Calculated properties

We ran MACE-MPA-0 (machine-learned potential) on InAuCs2I6 (P4/mmm, no. 123) and found that its volume is 44 Å³/atom.

When TiVCN (R3m, no. 160) (-0.5% [0001] uniaxial strain) is calculated with DFT (PBE), the calculated band gap is 0.0 eV.

We ran DFT (PBEsol) on SnCoNa2O4 (C2/m, no. 12) and found that its volume is 11 Å³/atom.

We ran DFT (PBEsol) on PtS (P42/mmc, no. 131) (biaxially strained by -2% in the (001) plane) and found that its energy relative to the unstrained cell is 7.421 meV/atom and its mean in-plane stress, positive in tension is -3.209 GPa.

Experiment gives unstrained SnSe (orthorhombic Pnma layered) a band gap of 0.83 eV (295 K, near-infrared absorption spectroscopy). We ran PBE0@PBE on alpha-SnSe (biaxially strained by -1.2% in the (100) plane) and found that its calculated band gap is 1.5 eV.

Measurements on BiIn (P4/nmm) find a volume of 29.88 Å³/atom (diffraction). We ran DFT (PBEsol) on wurtzite BiIn and found that its volume is 38 Å³/atom.

When AlGa2ScO6 (R3, no. 146) is calculated with DFT (PBEsol) (remark: without LO-TO splitting), the top optical phonon is 673 cm-1.

When MoC (P4/nmm, no. 129) (under an applied pressure of 10 GPa) is calculated with DFT (PBE), the density of states within about 0.2 eV of the Fermi level is 0.508 states/eV per atom, the mean Fermi velocity is 6.077 10⁵ m/s and the enthalpy relative to the NiAs type structure is 123.8 meV/atom.